DFT results

Formula & Space group & Case & experiment & Method & Result \\
\hline
HgIn$_4$Sb$_4$Se & No. 160 & -0.8% uniaxial strain along [11-20] & - & DFT (r2SCAN) & mean strain normal to the load axis 0.228 % \\
W-Ni-Co-Cu compound WNiCoCu & No. 216 & - & - & DFT (PBEsol) & frequency of the lowest Γ-point optical mode (negative values denote imaginary frequencies) 174.0 cm-1 \\
Cr2NiZn & P4/mmm & - & - & hybrid DFT (HSE06) & total magnetic moment per atom 0.00 μB per atom \\
CV$_2$ & No. 164 & -2% biaxial strain in the (11-20) plane & unstrained CV2 (Pbcn): volume = 10.99 Å³/atom (diffraction) & DFT (r2SCAN) & atomic volume 10.4 A^3/atom \\